When C26H26Br2N2Te3 (P-1) is calculated with HISS+SOC, the calculated band gap E_g is 1.4 eV.
We ran DFT-HSE06 on NbRh2Co (P4/mmm) and found that its electronic DOS in a window of about ±0.2 eV centered on the Fermi energy is 0.370 states/eV per atom, its mean Fermi speed is 5.857 10⁵ m/s, its VRH shear modulus G is 161.2 GPa, its VRH-averaged elastic modulus E is 404.9 GPa, its C11 is 435.8 GPa and its C12 is 186.0 GPa.
We ran DFT (LDA) on tetragonal PdRhFe (P4/nmm) and found that its electronic DOS in a window of about ±0.2 eV centered on the Fermi energy is 1.154 states/eV per atom, its degree of spin polarisation around E_F is 5.10 %, its max. atomic spin moment m_s is 2.584 μB, its spin-orbit-induced magnetic anisotropy energy (positive for an easy axis) is 0.030 meV atom⁻¹, its volumetric magnetocrystalline anisotropy K_mc (positive for easy axis, negative for easy plane) is 0.358 MJ/m³ and its orbital magnetic moment μ_L of the most magnetic species is 0.082 μB.
We ran PBE0 on In5As3S3 (Pmm2) (+1.2% biaxial strain in the (010) plane) and found that its calculated band gap E_g is 1.6 eV.
When monoclinic PtVS2Se2 (Pm) is calculated with rev-vdW-DF2, the V-site bond length averaged over the 6 nearest neighbours is 2.481 Å.
We ran DFT-r2SCAN on monoclinic Ga3In2N5 (Cm) and found that its m_e* is 0.10 mₑ.
We ran DFT-PBEsol on monoclinic Al5Ga3PAs7 (Pm) and found that its formation energy from the elements is -0.4 eV per atom.
We ran HSE06+D3(BJ) on rhombohedral WS2 (R-3m) and found that its formation energy from the elements is -0.7 eV per atom. Measurements on WS2 (hexagonal, P63/mmc) find a formation enthalpy of -259.4 kJ/mol (298 K).
We ran SOGGA on Pb4SnS5 (R-3m) and found that its formation energy from the elements is -0.5 eV per atom.
We ran DFT-HSE06 on cubic AuW3 (Pm-3n) (-1.6% uniaxial strain along [111]) and found that its uniaxial tensile stress (negative in compression) is 1.114 GPa.
When monoclinic Nb2Zr2Ge3 (C2/m) is calculated with PET-OMat-S (machine-learned potential), the formation energy from the elements is -0.4 eV per atom.
When NbRhCu4 (F-43m) is calculated with DFT-HSE06, the electronic DOS in a window of about ±0.2 eV centered on the Fermi energy is 0.113 states/eV per atom.
When orthorhombic-I HfO2 is calculated with DFT-HSE06, the calculated band gap E_g is 6.0 eV. Measurements on HfO2 (amorphous) find a band gap of 5.7 eV (electron energy loss spectroscopy).
When hexagonal LiKRbP (P63mc) is calculated with PET-OMat-S (machine-learned potential) (remark: doubtful: it relaxed to a cell whose proportions differ from the given one's by over 8%; without LO-TO splitting), the ω_max(Γ) is 294 cm^-1.
When SrPtGa6 (P4/mmm) is calculated with DFT-r2SCAN, the formation energy from the elements is -0.6 eV per atom.
We ran LAK on cubic BiScPb2O6 (Fm-3m) and found that its volume per atom is 15 Å³/atom.
We ran DFT-PBEsol on monoclinic Zn2Pb4S3Se3 (C2/m) and found that its volume per atom is 24 Å³/atom.
When orthorhombic Ni2PtCoSi5 (Imm2) (+3% biaxial strain in the (001) plane) is calculated with DFT-r2SCAN, the volume per atom is 14 Å³/atom.
We ran DFT-r2SCAN on cubic YSe (Pm-3m) and found that its electronic DOS in a window of about ±0.2 eV centered on the Fermi energy is 0.938 states/eV per atom and its mean Fermi speed is 3.908 10⁵ m/s.
We ran DFT-r2SCAN on a 2D slab of AlScCl6 (+1.5% biaxial strain in its plane) (remark: doubtful) and found that its directional harmonic mean hole mass ⟨1/m_h*⟩⁻¹ is 1.624 mₑ.
We ran MACE-MPA-0 (machine-learned potential) on Ag5SbS4 (C2/m) (+1% uniaxial strain along [100]) and found that its volume per atom is 21 Å³/atom. In the lab, unstrained Ag5SbS4 (Cmc21) shows a volume of 20.87 Å³/atom (diffraction).
When Ba3SSe2 (P-3m1) (+2% biaxial strain in the (11-20) plane, other dimensions held) is calculated with GW (G0W0 from r²SCAN), the calculated direct gap E_g,dir is 3.708 eV.
We ran DFT-PBEsol on orthorhombic TaScO4 (Cmmm) (+1% uniaxial strain along [010]) and found that its unit-cell edge length a is 6.661 Å, its b-axis length is 6.920 Å, its c-axis length is 3.104 Å, its crystal density is 6.729 g cm⁻³, its average nearest-neighbor distance ⟨d_NN⟩ is 1.998 Å and its minimum distance from Sc to its nearest neighbors is 2.070 Å.
We ran OFR2 on tetragonal ZrLi4S4 (I-42m) and found that its formation energy from the elements is -1.4 eV per atom.